DFT results

Ba2SrTi3O9 (space group Cmmm) by PBEsol => V/N 12.3 Å³/atom
sodium silver selenide NaAgSe (space group No. 129) by PBEsol => V/N 21.2 Å³/atom
4H-germanium, +4.5% equibiaxial strain in (0001) by r2SCAN => V/N 24.6 Å³/atom [observed: unstrained Ge (Fd-3m): volume 22.64 Å³/atom (298 K, diffraction)]
intermetallic WFe (space group No. 65), -2.4% equibiaxial strain in (001) by MACE-MPA-0 (machine-learned potential) => V/N 13.3 Å³/atom
ZrGeO4 (space group P-4m2) by PET-OMat-S (machine-learned potential) => V/N 11.0 Å³/atom [observed: ZrGeO4 (I41/a): volume 10.41 Å³/atom (diffraction)]
HfTi3Si3Ge (space group No. 6), uniaxial strain ε = -1% along [001] by PET-OMAD-S (machine-learned potential) => V/N 15.3 Å³/atom
intermetallic Sr3Ni2Au6Sn3 (space group No. 12) by PBE => V/N 22.6 Å³/atom
Mo6SnS8 (space group R-3) by LDA => V/N 17.6 Å³/atom [observed: volume 18.39 Å³/atom (diffraction)]
boron nitride (space group No. 42), -1.2% equibiaxial strain in (010) by GFN1-xTB (tight binding) => V/N 9.1 Å³/atom [observed: unstrained BN (F-43m): volume 5.91 Å³/atom (diffraction)]
CaHfNi4Si4 (space group C2/m), -2% uniaxial strain along [100] by PBEsol => V/N 13.9 Å³/atom
YScIn2N4 (space group P2/m), +0.5% uniaxial strain along [100] by MACE-MPA-0 (machine-learned potential) => V/N 13.1 Å³/atom
S (space group P3121) by PET-MAD-S 1.6 (machine-learned potential) => V/N 27.6 Å³/atom [observed: S (Fddd): volume 25.78 Å³/atom (diffraction)]
clausthalite (lead(II) selenide) by r2SCAN => V/N 29.5 Å³/atom [observed: volume 28.45 Å³/atom (120 K, diffraction)]
molybdenum manganese carbide Mo4Mn2C (space group No. 227) by PBE => V/N 13.1 Å³/atom
TlInAsBr (space group No. 69), +3% equibiaxial strain in (001) by PBE => V/N 32.4 Å³/atom
ordered ZnSe0.5Te0.5 (space group No. 156), -0.75% equibiaxial strain in (11-20) by Stillinger-Weber (force field) => V/N 25.4 Å³/atom